Simulation summary

Q: What does HSE06 give for Pb3SSn3Te5 in Cm?
A: The theoretical Eg^dir is 0.504 eV.

Task: estimate the HSE06 result for O4TaV in P2/c (remark: doubtful).
Answer: theoretical bandgap energy 2.58 eV

Measurements on unstrained MoP (P-6m2) find a highest zone-centre phonon of 409 cm⁻¹ (single crystal, Raman at room temperature).
Task: estimate the PET-OMat-S (machine-learned potential) result for molybdenum monophosphide in P63/mmc (+2% biaxial strain in (0001), no Poisson relaxation) (remark: without LO-TO splitting).
Answer: highest Γ-point phonon frequency 411 cm-1

Task: estimate the r2SCAN+rVV10 result for Nb2MoReSe8 in P3m1 (on the lattice of Nb2MoReS8).
Answer: mean distance to the closest neighbouring atom 2.523 Å and Se-site bond length averaged over the 3 nearest neighbours 2.524 Å

Task: estimate the PET-MAD-S 1.6 (machine-learned potential) result for AsS3Sb3 in P21/m.
Answer: E_f -0.18 eV per atom

Task: estimate the r2SCAN result for Sc5Cu4Al in P4/mmm.
Answer: lattice constant a 3.241 Å, lattice constant c 16.62 Å, volumetric mass density 4.812 g/cm³ and mean distance to the closest neighbouring atom 2.807 Å

Task: estimate the r2SCAN result for Hf2O3 in C2/m.
Answer: compression modulus 161 GPa

When unstrained TiS2 (P-3m1) is measured, the volume is 18.96 Å³/atom (diffraction).
Task: estimate the LDA result for 1T-titanium disulphide (+2% axial strain in the [0001] direction).
Answer: atomic volume 17.6 Å³ per atom

Q: What does TASK give for I2Li5N in Immm (lattice fixed to that of Li5NBr2)?
A: The theoretical bandgap energy is 3.40 eV.

Q: What does PET-OMAD-S (machine-learned potential) give for AsSbZn in P3m1 ((0001) biaxial strain, ε = -3%)?
A: The energy difference ΔE with respect to the unstrained lattice is 10.91 meV/atom and the average of the two in-plane principal stresses (tension taken as positive) is -2.783 GPa.

Q: What does SevenNet-0 (machine-learned potential) give for Mn8NbRu3 in P3m1?
A: The E_f is -0.08 eV per atom.

Task: estimate the SevenNet-0+D3(BJ) (machine-learned potential) result for carbon bisulfide in Pnma.
Answer: atomic volume 28.6 Å³ per atom

In the lab, RbF (Fm-3m) shows a band gap of 10.3 eV (NaCl structure).
Task: estimate the GW (G0W0 from PBEsol) result for B1 rubidium fluoride.
Answer: theoretical bandgap energy 9.06 eV

Task: estimate the PBEsol+SOC result for AuGdOSe in P4/nmm (remark: doubtful: the gap is so narrow that the bands may be inverted).
Answer: electron effective mass 0.11 m0

In experiments on KF (Fm-3m), the band gap is 10.8 eV.
Q: What does GW (G0W0 from PBE) give for B1 potassium fluoride?
A: The theoretical bandgap energy is 9.85 eV.

Q: What does r2SCAN give for SnW3 in Pm-3n?
A: The E_f is 0.39 eV per atom.